When tetragonal MoO2 (-0.75% biaxial strain parallel to (110)) is calculated with r²SCAN, the volume is 11.3 Å³ per atom. Measurements on unstrained MoO2 (P42/mnm) find a volume of 11.02 Å³/atom (diffraction). When Ag2BiScSe4 (Amm2) is calculated with WC, the volume is 27.0 Å³ per atom. We ran PET-OMAD-S (machine-learned potential) on orthorhombic Hf3 Si4 Ta3 (Amm2) (uniaxial strain ∥ [100]: -1%) and found that its volume is 16.3 Å³ per atom. When Sn (C2/m) is calculated with GGA-PBEsol, the volume is 36.3 Å³ per atom. In experiments on Sn (I41/amd), the volume is 27.06 Å³/atom (298 K, diffraction). We ran SevenNet-l3i5 (machine-learned potential) on HfAl4C5 (R-3m) and found that its volume is 10.3 Å³ per atom. We ran revTPSS on Ni3Au2Zn3 (P-4m2) and found that its volume is 12.8 Å³ per atom. We ran PET-MAD-S 1.6 (machine-learned potential) on Ru2Ni3Al3Si2 (Amm2) (+3% biaxial strain in the (001) plane) and found that its volume is 12.5 Å³ per atom. We ran r²SCAN on hexagonal Ga1 Si1 Ti2 (P63/mmc) and found that its volume is 17.2 Å³ per atom. We ran GGA-PBEsol on LuFeNS (P4/mmm) (remark: not the ground state) and found that its volume is 13.9 Å³ per atom. We ran GGA-PBEsol on trigonal Ge1 O6 Ta1 Y1 (P312) (-3% biaxial strain parallel to (0001)) and found that its volume is 11.8 Å³ per atom. When CsAgBr2 (P4/nmm) is calculated with GGA-PBEsol, the volume is 34.2 Å³ per atom. Experiment gives CsAgBr2 (Cmcm) a volume of 33.86 Å³/atom (diffraction). We ran r²SCAN on tetragonal Cl5 Hf2 O1 (I4/mmm) (+2% biaxial strain parallel to (001)) and found that its volume is 28.3 Å³ per atom. When monoclinic As5 Ga6 P1 (C2) (uniaxial strain ∥ [100]: +1%) is calculated with GGA-PBEsol, the volume is 22.3 Å³ per atom. When monoclinic Na1 S4 Sn2 Y1 (P2/m) is calculated with LDA, the volume is 22.3 Å³ per atom. When cubic As1 U1 (Pm-3m) is calculated with HSE03, the volume is 22.0 Å³ per atom. In experiments on As1 U1 (Fm-3m), the volume is 23.96 Å³/atom (diffraction). When monoclinic Br2 Cl2 H2 Li1 Rb1 (C2) (C2 chemical order, 67% hetero-pairs) is calculated with HSE, the volume is 27.0 Å³ per atom. When orthorhombic CH4N2Se (P21212) (P = 3 GPa) is calculated with r2SCAN+D3(BJ), the volume is 9.9 Å³ per atom. We ran HSE on orthorhombic Au6 Bi3 Sb1 Sn2 (Amm2) (uniaxial strain ∥ [001]: -1.6%) and found that its volume is 24.3 Å³ per atom. We ran HSE on MnGa2Se4 (I-4) (-0.5% uniaxial strain along [001]) and found that its volume is 25.6 Å³ per atom. Experimentally, unstrained MnGa2Se4 (I-4) has a volume of 24.76 Å³/atom (diffraction). When cubic Ti (Pm-3n) is calculated with GGA-PBEsol, the volume is 16.7 Å³ per atom. Measurements on Ti (P63/mmc) find a volume of 17.64 Å³/atom (diffraction). When monoclinic As2 Ba1 Sb1 (C2/m) is calculated with SG4, the volume is 28.2 Å³ per atom. We ran SG4 on monoclinic As2 Sc4 Se3 (C2/m) and found that its volume is 21.9 Å³ per atom. When triclinic Cd1 Cu2 Ga2 S6 Zn1 (P1) (-1.2% biaxial strain parallel to (001)) is calculated with r2SCAN+D3(BJ), the volume is 19.2 Å³ per atom. When orthorhombic Ni3 S2 (Cmcm) is calculated with PET-OMAD-S (machine-learned potential), the volume is 11.7 Å³ per atom. Measurements on Ni3 S2 (R32) find a volume of 13.50 Å³/atom (diffraction).